Simulation summary

We ran DFT (r2SCAN) on Ni3Nb (R-3m) and found that its density is 9.252 g/cm³, its mean NN distance is 2.511 Å, its lattice parameter a is 5.094 Å, its length of lattice vector c is 19.33 Å and its minimum distance from Ni to any other atom is 2.473 Å.
When Ru4VTi3 (P4/mmm) is calculated with DFT (PBEsol), the density is 8.948 g/cm³, the mean NN distance is 2.616 Å, the lattice parameter a is 3.027 Å, the length of lattice vector c is 12.13 Å and the average first-shell bond length around the Ru site is 2.731 Å.
When CaGe4O4 (I41/amd) is calculated with hybrid DFT (HSE06), the density is 3.117 g/cm³.
We ran r²SCAN+D3(BJ) on C2H4Sb4 (Cc) (at 4.5 GPa) and found that its density is 5.619 g/cm³, its mean NN distance is 1.668 Å, its longest Sb bond length in the first coordination shell is 2.873 Å and its relative change in volume ΔV/V0 is -23.73 %.
We ran hybrid DFT (HSE06) on ZnCa3O4 (Amm2) and found that its density is 3.087 g/cm³, its mean NN distance is 2.123 Å, its lattice parameter a is 3.644 Å, its length of lattice vector b is 8.841 Å, its length of lattice vector c is 8.335 Å and its ⟨d⟩ from the Ca site to its 4 NNs is 2.238 Å.
When Fe3Ge (Pm-3m) (+2% (001) biaxial strain) is calculated with DFT (r2SCAN), the density is 8.009 g/cm³, the mean NN distance is 2.582 Å, the shortest bond length from Ge to its first coordination sphere is 2.582 Å, the longest Ge bond length in the first coordination shell is 2.643 Å and the lattice strain Δd/d0 of the (001) planes is -2.785 %.
We ran hybrid DFT (HSE06) on ZnBeSeTe (I-4m2) and found that its density is 5.130 g/cm³, its mean NN distance is 2.378 Å, its lattice parameter a is 7.971 Å and its length of lattice vector c is 11.45 Å.
When EuS2 (P2_1/c) is calculated with DFT (PBEsol), the density is 5.861 g/cm³, the mean NN distance is 2.559 Å, the lattice parameter a is 8.085 Å, the length of lattice vector b is 3.921 Å, the length of lattice vector c is 7.725 Å and the ∠(a, c) of the conventional cell is 90.20 °. Measurements on it find a = 7.944 Å (single crystal, 293 K, single-crystal X-ray diffraction, on the paper's own axes).
We ran DFT (r2SCAN) on W3Cu (Immm) and found that its density is 16.90 g/cm³, its mean NN distance is 2.662 Å, its lattice parameter a is 3.257 Å, its length of lattice vector b is 4.347 Å, its length of lattice vector c is 8.535 Å and its ⟨d⟩ from the Cu site to its 14 NNs is 2.880 Å.
When NiCo6Ru (P4/mmm) is calculated with DFT (r2SCAN), the density is 9.403 g/cm³, the mean NN distance is 2.479 Å, the lattice parameter a is 3.583 Å, the length of lattice vector c is 7.062 Å and the ⟨d⟩ from the Co site to its 12 NNs is 2.522 Å.
We ran DFT (r2SCAN) on Ti2SiN (R-3m) and found that its density is 4.573 g/cm³, its mean NN distance is 2.233 Å, its lattice parameter a is 2.980 Å, its length of lattice vector c is 19.53 Å and its ⟨d⟩ from the Si site to its 12 NNs is 2.846 Å.
When CuIr2Hf (P4/mmm) is calculated with DFT (r2SCAN), the density is 17.52 g/cm³, the mean NN distance is 2.733 Å, the lattice parameter a is 3.983 Å, the length of lattice vector c is 3.743 Å and the ⟨d⟩ from the Ir site to its 12 NNs is 2.760 Å.